Simulation summary

formula & symmetry & system & expt. & functional & result \\
\hline
hexagonal close-packed Al & - & - & Al (fcc, Fm-3m): shear modulus 26 GPa, Young's modulus 68.9 GPa & PBE & near-Fermi-level density of states (DOS, window half-width ≈ 0.2 eV) 0.423 states/eV per atom; Fermi velocity averaged over the Fermi surface 14.62 10⁵ m/s; G$_{Hill}$ 20.49 GPa; E$_{Hill}$ 56.50 GPa; C$_{11}$ 128.8 GPa; C$_{12}$ 62.15 GPa \\
MgO & Fm-3m & - & volume 9.35 Å³/atom (300 K, diffraction) & WC & volume 9.6 Å^3/atom \\
hexagonal FeS & P6$_3$/mmc, No. 194 & lattice parameters set to FeSe values & unstrained FeS (NiAs type, P63/mmc): ordered moment 4 μB (for Fe) & PW91 & near-Fermi-level density of states (DOS, window half-width ≈ 0.2 eV) 1.322 states/eV per atom; spin polarisation in the vicinity of the Fermi level -43.21 %; maximum local spin moment 2.807 Bohr magnetons \\
GeZrO$_3$ & Amm2, No. 38 & 1.5 GPa & - & PBE & volume 14.3 Å^3/atom \\